First-principles data

Tl2SnAs2Se6 in P-3; rev-vdW-DF2; formation energy from the elements: -0.26 eV atom⁻¹
Lu(BF₄)F₂ in Pbca; DFT-HSE06; calculated E_g^dir: 9.88 eV
Ru₂RhPt₄H in I4/mmm; DFT-r2SCAN; formation energy from the elements: 0.05 eV atom⁻¹
AgLaC₂O₆ in R3; PET-MAD; temperature derivative of pressure at constant volume and 300 K from a machine-learned interatomic potential: 3.21 MPa/K
ordered TaO₂I₀.₅Br₀.₅ in Amm2; r2SCAN+rVV10; calculated electronic band gap: 0.98 eV
Sr₃H₃I₂Br in Pmm2; G0W0 from r2SCAN (with r2SCAN's spin-orbit coupling added); calculated smallest direct gap from G0W0 with spin-orbit coupling: 5.44 eV; lowest direct bandgap relative to the fundamental bandgap (one-shot GW with spin-orbit interaction): 0.11 eV
2H-cadmium iodide; DFT-r2SCAN; V/N: 38.2 Å3/atom [observed: CdI2 (P3m1): volume = 35.47 Å³/atom (diffraction)]
KTa₃O₅F₆ in P6̄; DFT-r2SCAN; maximum longitudinal piezoelectric stress coefficient: 2.15 C m⁻²; maximum longitudinal piezoelectric coefficient d_33: 102.5 pC/N; piezoelectric voltage coefficient g_33 along the direction of its maximum: 153.2 mV m/N; largest shear component of the piezoelectric tensor d_ij: 205.1 pC/N; piezoelectric d coefficient for hydrostatic loading: 0.0 pC/N; largest squared coupling factor of the longitudinal thickness mode: 10.3 %
Pd₂Cd₂In in P4/mbm; DFT-r2SCAN; net magnetization: 0.00 μB per atom
Sr₃GeSe₃S in R3m; r2SCAN+rVV10; density ρ: 4.37 g/cm³; energy relative to competing phases: 37 meV/atom; atomisation energy per atom: 4.49 eV atom⁻¹
CaBePH in P3m1, temperature: 300, carriers: holes, doping: 19; AMSET in r2SCAN; μ_p at room temperature from AMSET: 124 cm2/V·s; S (AMSET, p = 10¹⁹ cm⁻³, T = 300 K): 185 μV/K; AMSET-calculated p-type power factor maximized over carrier concentration at room temperature: 7.3 μW/(cm K²)
La₂ThO₄I₂ in I4/mmm; r2SCAN+D4; density ρ: 6.79 g/cm³; energy relative to competing phases: 17 meV/atom
K₄HgSb₂ in R3̄m; r2SCAN+rVV10; net magnetization: 0.00 μB per atom
Pd2SnTe3Se3 in R3; r2SCAN+rVV10; V/N: 23.9 Å3/atom
Na₂HgBi in Fm3̄m; r2SCAN+rVV10; fraction of incident solar radiation absorbed by a flat surface: 36 %; −ε_1/ε_2 at 800 nm: 1.04; ratio of the two largest principal plasma energies (smaller/larger): 1
wurtzite indium arsenide; HSE06+D3, of the electrons alone, at long wavelengths; birefringence: 0.049; RI: 3.275 [observed: InAs (zincblende, F-43m): refractive index = 3.52 (300 K)]
MgNi3H in Pm-3m; DFT-r2SCAN; net magnetization: 0.16 μB per atom
NaZnP in P4/nmm; DFT-HSE06; calculated electronic band gap: 1.77 eV
lead carbonate in R3m; DFT-HSE06; calculated electronic band gap: 4.90 eV [observed: PbCO3 (Pnma): band gap = 4.4 eV]
bismuth selenide in Cm; r2SCAN+rVV10; density ρ: 7.11 g/cm³; energy relative to competing phases: 77 meV/atom; atomisation energy per atom: 3.00 eV atom⁻¹ [observed: Bi2Se3 (R-3m): cohesive energy = 2.62 eV per atom (heats of formation); Bi2Se3 (hexagonal, R-3m): density = 7.5 g/cm³ (298 K)]
ScMgRh₂ in Fm3̄m; DFT-PBEsol; V/N: 15.3 Å3/atom
CsHfIO₆ in Imma; r2SCAN+rVV10; minimum optical vibrational frequency: 45 cm^-1; frequency of the highest optical mode at the Γ point (LO–TO splitting included): 866 cm^-1
lithium bifluoride in R3̄m; DD-r2SCANH; calculated electronic band gap: 14.94 eV
RbW₂SbO₈ in Cc; r2SCAN+rVV10; formation energy from the elements: -2.19 eV atom⁻¹
CsTlCO₃ in P3m1; DFT-r2SCAN (remark: without LO-TO splitting); highest Γ-point phonon frequency: 1390 cm^-1
Na₂ZrTeO₆ in R3̄; a symmetry test for piezoelectricity; maximum piezoelectric energy-harvesting FOM (e31,f)²/(ε_0ε_r): 0.0 GPa; piezoelectric d coefficient for hydrostatic loading: 0.0 pC/N; largest shear component of the piezoelectric tensor d_ij: 0.0 pC/N; highest piezoelectric coupling k² for thickness-shear vibration: 0.0 %
ZnSe₆ in C2; DFT-r2SCAN; net magnetization: 0.00 μB per atom
Ti₃Co₃BeB₂ in P6̄2m; DFT-r2SCAN (remark: the magnetic order is undecided); site magnetic moment (max.): 0.95 μB; saturation magnetic polarisation J_s: 0.07 T; modulus of the electron spin polarization P(E_F): 35 %; energy change from FM to the most stable non-FM ordering: -4 meV per magnetic atom
LiTlSe in Pnma; DFT-r2SCAN; V/N: 23.6 Å3/atom
CaSc₄P₄ in I4/mmm; DFT-r2SCAN; site magnetic moment (max.): 0.05 μB; saturation magnetic polarisation J_s: 0.03 T; modulus of the electron spin polarization P(E_F): 53 %
ScZrCd in I4mm; PBEsol with the coupling to phonons; Sommerfeld coefficient: 7.43 mJ/(mol K²)
Li₂IrGa in F4̄3m; DFT-r2SCAN; density ρ: 8.74 g/cm³; atomisation energy per atom: 3.73 eV atom⁻¹; density of states at the Fermi level: 0.27 per eV per atom